monoclinic HfSnSi2O8 (P2), +2% biaxial strain in the (010) plane | PBE | calculated smallest direct gap: 3.155 eV
trigonal Al4Se3S (P3m1), +1.6% biaxial strain in the (0001) plane | HSE06@PBE | calculated smallest direct gap: 2.659 eV
monoclinic SiCO4 (P2), -3.6% biaxial strain in the (010) plane, other dimensions held | WC | calculated smallest direct gap: 6.922 eV
orthorhombic HfSn2GeO8 (Pmmm), +0.8% biaxial strain in the (100) plane | PBEsol | calculated smallest direct gap: 1.136 eV
Sb2O3 (P-3m1) | r²SCAN | calculated smallest direct gap: 0.972 eV [observed: Sb2O3 (orthorhombic, Pccn): optical gap 3.3 eV]
tetragonal AlB2P2As (I-4m2) | PBE | calculated smallest direct gap: 0.694 eV
2H-LiNbS2, -3.6% uniaxial strain along [11-20], other dimensions held | HSE06 | calculated smallest direct gap: 2.212 eV
Ag3Cu5O4 (Cm), +3% biaxial strain in the (001) plane | HSE06+D3(BJ) | calculated smallest direct gap: 1.393 eV
Rb2P3 (Fmmm), on the lattice of Rb2As3 | HSE06 | calculated smallest direct gap: 1.437 eV
orthorhombic K4ZnP2 (C2221), +4.5% biaxial strain in the (001) plane | TPSS | calculated smallest direct gap: 1.157 eV
monoclinic Ga3AlN4 (Cm) | PBE | calculated smallest direct gap: 2.228 eV [observed: Ga3AlN4 (alloy, P63mc): band gap 3.95 eV (film, 106 nm, 300 K, spectroscopic ellipsometry)]
cubic Sr2ZrTiO6 (Fm-3m), +3% uniaxial strain along [111] | PBEsol0 | calculated smallest direct gap: 4.578 eV
wurtzite InAs (P63mc), at 3 GPa | PBEsol0 | calculated smallest direct gap: 0.816 eV [observed: InAs (wurtzite, P63mc): band gap 0.44 eV (nanostructure, 300 K, polarized photocurrent spectroscopy)]
Ga3AlAs3Sb (Cm), -0.8% uniaxial strain along [001] | PBEsol | calculated smallest direct gap: 0.396 eV
PbLa2ZrO6 (P21/c) | LDA | calculated smallest direct gap: 1.051 eV
rhombohedral ZnSnO3 (R3m) | r2SCAN+rVV10 | calculated smallest direct gap: 0.194 eV [observed: ZnSnO3 (R-3): optical gap 3.7 eV (at an unstated temperature, by optical absorption)]